r²SCAN+rVV10 gives C9H11N3O2 (P-1) a cell volume per atom of 9 A^3/atom.

r2SCAN meta-GGA predicts that CsZnScF6 (Imma) has a cell volume per atom of 17 A^3/atom.

r2SCAN meta-GGA gives Ba5Ru3O12 (Pnma) a cell volume per atom of 16 A^3/atom.

r²SCAN+rVV10 gives Hg3As2Br2 (P-1) a cell volume per atom of 27 A^3/atom.

r²SCAN+rVV10 gives ordered CsSn0.5Ge0.5I3 (Fm-3m) a cell volume per atom of 43 A^3/atom.

r²SCAN+rVV10 predicts that Ba2TiSe4 (I4/mmm) has a cell volume per atom of 29 A^3/atom.

r2SCAN meta-GGA gives Na6Be2O5 (P42/mnm) a cell volume per atom of 12 A^3/atom.

r2SCAN meta-GGA gives Ta3Fe (P21/m) a cell volume per atom of 16 A^3/atom.

r2SCAN meta-GGA predicts that Ti7P2S2 (Imm2) has a cell volume per atom of 15 A^3/atom.

r2SCAN meta-GGA gives LaRh4Ge6 (I-42m) a cell volume per atom of 18 A^3/atom.

r2SCAN meta-GGA predicts that RhGa2Al6 (P-62m) has a cell volume per atom of 16 A^3/atom.

r²SCAN+rVV10 predicts that RbInGa2Cl8 (P-3) has a cell volume per atom of 30 A^3/atom.

r²SCAN+rVV10 gives Rb2GeI2Cl2 (I4/mmm) a cell volume per atom of 35 A^3/atom.

r²SCAN+rVV10 predicts that SmTbGeCl2 (P3m1) has a cell volume per atom of 27 A^3/atom.

r2SCAN meta-GGA predicts that RbIrS2 (R3m) has a cell volume per atom of 21 A^3/atom.

r2SCAN meta-GGA gives GaV2S4 (Imm2) a cell volume per atom of 19 A^3/atom.

r²SCAN+rVV10 gives C20H8F6O6 (P-1) a cell volume per atom of 11 A^3/atom. In the lab, C20H8F6O6 (P-1) shows a volume of 11.44 Å³/atom (150 K, diffraction).

r2SCAN meta-GGA predicts that Na4Cd2Si3O10 (C2/c) has a cell volume per atom of 13 A^3/atom. In the lab, Na4Cd2Si3O10 (C2/c) shows a volume of 12.69 Å³/atom (diffraction).

r2SCAN meta-GGA predicts that YSc2NpO8 (Cmmm) has a cell volume per atom of 13 A^3/atom.

r²SCAN+rVV10 predicts that ordered K0.5Na0.5InBr3 (R3) has a cell volume per atom of 34 A^3/atom.

r2SCAN meta-GGA predicts that Fe2Pd8Si (C2/m) has a cell volume per atom of 14 A^3/atom.

r2SCAN meta-GGA gives LaNiZn2Al (Imm2) a cell volume per atom of 19 A^3/atom.

r2SCAN meta-GGA predicts that TiFeIrZn (I-4m2) has a cell volume per atom of 14 A^3/atom.

r2SCAN meta-GGA gives MgPd6Sb2 (C2/m) a cell volume per atom of 16 A^3/atom.

r2SCAN meta-GGA gives MoCo2Ir (Cmcm) a cell volume per atom of 13 A^3/atom.

r2SCAN meta-GGA gives Sr2ZnSbO6 (R-3) a cell volume per atom of 13 A^3/atom.

r2SCAN meta-GGA predicts that La2Y6Mg (Pnnm) has a cell volume per atom of 33 A^3/atom.

r²SCAN+rVV10 predicts that KCdSbSe3 (P21/m) has a cell volume per atom of 30 A^3/atom.

r2SCAN meta-GGA gives Ba8IrIn2 (C2/m) a cell volume per atom of 43 A^3/atom.

r2SCAN meta-GGA predicts that V2CoGe (P21/m) has a cell volume per atom of 13 A^3/atom.

r2SCAN meta-GGA gives Ba4Pd3O9 (P1) a cell volume per atom of 16 A^3/atom.

r2SCAN meta-GGA gives K3Ag(SO4)2 (P-3m1) a cell volume per atom of 15 A^3/atom.